NaSnN in P63mc by GW (G0W0 from PBE) => computed minimum direct energy gap 1.867 eV
B3 aluminum phosphide, biaxial ε∥ = +1.6%, (111) plane by GLLB-SC => computed minimum direct energy gap 4.225 eV; vs experiment: unstrained AlP (F-43m): smallest direct gap = 3.62 eV
cubic magnesium stannide, at 6 gigapascals by GW (G0W0 from PBE) => computed minimum direct energy gap 2.545 eV; vs experiment: Mg2Sn (Fm-3m) at ambient pressure: smallest direct gap = 1.2 eV
Mg6SnZnSe8 in C2/m, -3% biaxial strain in the (001) plane, other dimensions held by HSE06@PBE => computed minimum direct energy gap 2.166 eV
CdPbO2 in P4/nmm by HSEsol => computed minimum direct energy gap 2.417 eV
ordered Cd0.2Zn0.8S in R3m, +1% [0001] uniaxial strain by DFT (PBEsol) => computed minimum direct energy gap 1.470 eV; vs experiment: Cd0.2Zn0.8S (alloy, F-43m): band gap = 3.25 eV (film, 190 nm, optical absorption)
Ga4PSb2As in Pm by rSCAN => computed minimum direct energy gap 0.562 eV
silver(III) oxide in Fdd2, -1% [001] uniaxial strain by DFT (PBE) => computed minimum direct energy gap 0.628 eV
gallium nitride in Fmm2 by PBE0@PBE => computed minimum direct energy gap 3.553 eV; vs experiment: GaN (P63mc): band gap = 3.4 eV (bulk)
Ge3HfO8 in C2/m by DFT (r2SCAN) => computed minimum direct energy gap 2.733 eV
lutetium niobate in P21 by HSE03 => computed minimum direct energy gap 4.077 eV
cubic strontium titanate in Pm-3m, +3% axial strain along [001] at fixed cross-section by hybrid DFT (HSE06) => computed minimum direct energy gap 3.550 eV; vs experiment: unstrained SrTiO3 (Pm-3m): smallest direct gap = 3.85 eV (spectroscopic ellipsometry at room temperature)
wurtzite zinc oxide in P63mc, +2% [0001] uniaxial strain by GW (G0W0 from PBE) => computed minimum direct energy gap 1.783 eV; vs experiment: unstrained ZnO (wurtzite, P63mc): band gap = 3.38 eV
ordered Mg0.4Zn0.6O in Cm, +2.4% (001) biaxial strain, out-of-plane dimension fixed by DFT (PBEsol) => computed minimum direct energy gap 1.411 eV; vs experiment: Mg0.4Zn0.6O (alloy, wurtzite, P63mc): optical gap = 4.35 eV (film, 298 K, direct-gap plot, excitonic edge, barrier layer, optical transmittance)
Al2InGa3As6 in P31m, +1.6% biaxial strain in the (0001) plane, other dimensions held by HSE06@PBE => computed minimum direct energy gap 0.936 eV
NaCu3O2 in R-3m, at 2.5 gigapascals by hybrid DFT (HSE06) => computed minimum direct energy gap 2.777 eV
LaSc2S4I in P4/mmm, -3% [100] uniaxial strain by DFT (PBE) => computed minimum direct energy gap 0.763 eV
NaYbS2 in R-3m by hybrid DFT (HSE06) (remark: 4f levels left out) => computed minimum direct energy gap 4.311 eV
gallium phosphide in R-3m by revPBE => computed minimum direct energy gap 1.140 eV; vs experiment: GaP (F-43m): smallest direct gap = 2.77 eV (E0 transition)
WSTe in P63mc by GW (G0W0 from PBE) => computed minimum direct energy gap 1.841 eV
CdSeMoO6, freestanding sheet, ε_biax = +1.5% in plane by DFT-LDA => computed minimum direct energy gap 3.264 eV
Sc2GaN3 in P-3m1 by hybrid DFT (HSE06) => computed minimum direct energy gap 3.211 eV
WSSe, freestanding sheet by HSEsol => computed minimum direct energy gap 2.378 eV
HgZnSeTe in R3m, -1% [0001] uniaxial strain by PBE0 => computed minimum direct energy gap 1.120 eV